Computed values

Calculations on tetragonal K3SiH7 (P4/mbm, tetragonal) with HSE06@PBE yield a theoretical band gap of 4.05 eV. With HSE06, we obtain for rhombohedral SrVF6 (R-3m, rhombohedral) (in the BaVF6 lattice) a theoretical band gap of 3.27 eV. With r2SCAN+SOC, we obtain for monoclinic Sc6Zr3SO2 (C2/m, monoclinic) ([001]–[010] shear strain: +6.75%) a theoretical band gap of 0.00 eV. With HSE06, we obtain for 2H delafossite copper aluminum dioxide a theoretical band gap of 3.49 eV. Calculations on tetragonal Pd5Cu3 (P4/mmm, tetragonal) ([100]–[001] shear strain: +0.75%) with HSE06 yield a theoretical band gap of 0.00 eV. Calculations on cubic Ba2CoNbO6 (Fm-3m, cubic) with HSE06 (remark: doubtful: two programs disagree under PBEsol) yield a theoretical band gap of 3.29 eV. With HSE06, we obtain for Al6P3AsSb2 (P3m1) a theoretical band gap of 0.89 eV. With AM05, we obtain for tetragonal PbMg4Se2Te3 (I-4m2, tetragonal) a theoretical band gap of 1.57 eV. Measurements on unstrained PbSb2O6 (P-31m) find a band gap of 3.54 eV (powder, UV-vis diffuse reflectance). Calculations on PbSb2O6 (P-31m) (-0.75% uniaxial strain along [1-100]) with LDA yield a theoretical band gap of 1.69 eV. Calculations on cubic HfFe2 (Fd-3m, cubic) (↑↑↓↓ spin order) with LDA yield a theoretical band gap of 0.00 eV. Calculations on orthorhombic Sc2AuS (Cmcm, orthorhombic) (in the Sc2CuS lattice) with PBEsol yield a theoretical band gap of 0.00 eV. With HISS, we obtain for orthorhombic CuCo3Ni2 (Amm2, orthorhombic) a theoretical band gap of 0.00 eV. With PBEsol+U, we obtain for cubic Cs2NpBr6 (Fm-3m, cubic) (remark: not the ground state; doubtful) a theoretical band gap of 0.00 eV. With PBEsol, we obtain for monoclinic La6SbBi5 (C2/m, monoclinic) (+0.75% uniaxial deformation along [100]) a theoretical band gap of 0.00 eV. When GeO2 (P42/mnm) is measured, the band gap is 4.6 eV (rutile). Calculations on rutile GeO2 (P42/mnm) with B3PW91 yield a theoretical band gap of 3.47 eV. With rVV10, we obtain for monoclinic C6H5ClN2O2 (Pc, monoclinic) a theoretical band gap of 1.38 eV.